Simulation summary

Formula, Symmetry, Case, experiment, Method, Result
Ba2H3NO6, "P-62m, hexagonal", -, "volume = 13.09 Å³/atom (150 K, diffraction)", DFT (r2SCAN), average volume per atom 13 Å³/atom
wurtzite gallium(III) phosphide, -, +0.75% biaxial strain in the (0001) plane, "GaP (wurtzite, P63mc): band gap = 2.13 eV (nanostructure, 4 K)", GW (G0W0 from PBEsol), calculated band gap Eg 1.9 eV
Rb2PbPBr, "Cmmm, orthorhombic", -, -, DFT-LDA, average volume per atom 35 Å³/atom
Rb2CrMo3O12, "R-3m, rhombohedral", -, -, PBE+U, maximum local spin moment 2.010 μB